Computed values

* CsLuO2 (R-3m): HSE06 hybrid DFT volume 18 Å³ per atom
* Al3 Co1 (P4_2/mnm): GGA-PBE volume 15 Å³ per atom
* Co1 Fe2 Ge1 (P4/nmm): r2SCAN meta-GGA volume 12 Å³ per atom
* KLi2TaO4 (Ama2): r2SCAN meta-GGA volume 14 Å³ per atom
* Cs2 Mn1 S2 (Ibam): r2SCAN+rVV10 volume 32 Å³ per atom; vs experiment: volume 33.54 Å³/atom (diffraction)
* Sr2MnO4F2·H2O (P-42_1m): r2SCAN+U volume 13 Å³ per atom
* La1 O6 Sc2 Y1 (Pmc2_1): GGA-PBE volume 13 Å³ per atom
* layered LiNbO2: r2SCAN meta-GGA volume 10 Å³ per atom; vs experiment: volume 9.66 Å³/atom (diffraction)